DFT results

At the RS-DDH level, molybdenite (moly disulfide) (P63/mmc) shows a calculated largest eigenvalue gap in the neighborhood of the Fermi level of 1.335 eV and a calculated highest occupied to lowest unoccupied eigenvalue gap of 1.335 eV.

At the TASK level, a neutral Ga monovacancy in As2GaIn2P (P1) (36-atom cell) shows a calculated largest eigenvalue gap in the neighborhood of the Fermi level of 1.160 eV and a calculated highest occupied to lowest unoccupied eigenvalue gap of 0.000 eV.

At the DFT-LDA level, Mg substituting for Ta in β-TaNO (P21/c) (1 in 8) (remark: doubtful: the cells may be in different spin or electronic states, so their differences needn't come from the stated change) shows a calculated largest eigenvalue gap in the neighborhood of the Fermi level of 0.914 eV and a calculated highest occupied to lowest unoccupied eigenvalue gap of 0.040 eV. Experiment gives undoped TaNO (P21/c) a band gap of 2.5 eV (approximate value).

According to DSH, Ba3Ge2NiO8 (P-3m1) (remark: doubtful) has a calculated largest eigenvalue gap in the neighborhood of the Fermi level of 6.715 eV.

At the DFT (r2SCAN) level, a neutral Ti antisite on the Mo site (site 2 of 4) in a sheet of Mo4S8Se2Ti (30-atom cell) shows a calculated largest eigenvalue gap in the neighborhood of the Fermi level of 0.929 eV and a calculated highest occupied to lowest unoccupied eigenvalue gap of 0.053 eV.

According to hybrid DFT (HSE06), a neutral Cd vacancy (next to 4 Se) in Cd2Zn3SSe4 (R3m) (30-atom cell) (remark: doubtful: the moment doesn't fit the electron count, so bands are partly filled on this k-mesh) has a calculated largest eigenvalue gap in the neighborhood of the Fermi level of 1.502 eV, a calculated highest occupied to lowest unoccupied eigenvalue gap of 0.000 eV, a net spin magnetic moment per cell of 1 μ_B and a maximum spin magnetic moment on a single atom of 0.252 μ_B.

At the DFT (r2SCAN) level, substitutional Ta on the In site in wurtzite indium monoarsenide (P63mc) (1 in 18) (remark: doubtful: the moment doesn't fit the electron count, so bands are partly filled on this k-mesh) shows a calculated largest eigenvalue gap in the neighborhood of the Fermi level of 0.444 eV and a calculated highest occupied to lowest unoccupied eigenvalue gap of 0.000 eV. Measurements on InAs (wurtzite, P63mc) find a band gap of 0.48 eV (nanostructure, 10 K, polarized photocurrent spectroscopy).

According to DFT (PBEsol), Ba2O5W (Pnma) has a calculated largest eigenvalue gap in the neighborhood of the Fermi level of 2.801 eV and a calculated highest occupied to lowest unoccupied eigenvalue gap of 2.801 eV. Experiment gives it a band gap of 3.9 eV (powder, UV-vis diffuse reflectance).

According to TPSSh, Pd substituting for Pt (site 1 of 3) in BaPt2P3 (P21/c) (1 in 8) has a calculated largest eigenvalue gap in the neighborhood of the Fermi level of 0.495 eV and a calculated highest occupied to lowest unoccupied eigenvalue gap of 0.495 eV.

At the hybrid DFT (HSE06) level, substitutional Sn on the In site (next to 4 Sb) in Al2AsIn2Sb3 (Pm) (1 in 8) shows a calculated largest eigenvalue gap in the neighborhood of the Fermi level of 0.386 eV and a calculated highest occupied to lowest unoccupied eigenvalue gap of 0.000 eV.

At the DFT (PBEsol) level, substitutional Cd on the Tl site in I3Li2Tl (P-4m2) (1 in 4) shows a calculated largest eigenvalue gap in the neighborhood of the Fermi level of 1.234 eV and a calculated highest occupied to lowest unoccupied eigenvalue gap of 0.000 eV.

According to DFT (r2SCAN), diyttrium tritelluride (Fddd) has a calculated largest eigenvalue gap in the neighborhood of the Fermi level of 0.996 eV and a calculated highest occupied to lowest unoccupied eigenvalue gap of 0.996 eV.

According to DFT (r2SCAN), Cl substituting for O (site 3 of 5) in Pb2ScTaO6 (Pmm2) (8.33% Cl) has a calculated largest eigenvalue gap in the neighborhood of the Fermi level of 2.972 eV and a calculated highest occupied to lowest unoccupied eigenvalue gap of 0.000 eV.

At the hybrid DFT (HSE06) level, substitutional Pb on the In site in AgGeInS4 (I-4) (1 in 5) shows a calculated largest eigenvalue gap in the neighborhood of the Fermi level of 1.192 eV, a calculated highest occupied to lowest unoccupied eigenvalue gap of 0.512 eV, a net spin magnetic moment per cell of 1 μ_B and a maximum spin magnetic moment on a single atom of 0.147 μ_B.

According to hybrid DFT (HSE06), Nb substituting for Hf in Hf2TiGeO8 (P2/m) (1 in 4) (remark: doubtful: the run may have ended in a false, metastable or unconverged electronic or spin state) has a calculated largest eigenvalue gap in the neighborhood of the Fermi level of 3.101 eV, a calculated highest occupied to lowest unoccupied eigenvalue gap of 0.000 eV, a net spin magnetic moment per cell of 0.000 μ_B and a maximum spin magnetic moment on a single atom of 0.011 μ_B.

According to DFT (PBEsol), Ge substituting for Zn in chalcopyrite ZnSiAs2 (I-42d) (10% Ge) has a calculated largest eigenvalue gap in the neighborhood of the Fermi level of 0.573 eV and a calculated highest occupied to lowest unoccupied eigenvalue gap of 0.035 eV. Measurements on undoped ZnSiAs2 (chalcopyrite, I-42d) find a band gap of 1.7 eV (300 K, direct).